face-centered cubic Ru, -1% biaxial strain in the (111) plane
functional: MACE-MPA-0 (machine-learned potential)
volume per atom: 14 Å3/atom
experimental value: unstrained Ru (P63/mmc): volume = 13.57 Å³/atom (diffraction)

orthorhombic Li2MgCl2Br2 in Cmmm
functional: SevenNet-0+D3(BJ) (machine-learned potential)
volume per atom: 20 Å3/atom

orthorhombic Mn2C in Pnnm, +0.8% uniaxial strain along [010]
functional: DFT-PBEsol
volume per atom: 9 Å3/atom

BaPdRhGe2 in C2
functional: MACE-MPA-0 (machine-learned potential)
volume per atom: 22 Å3/atom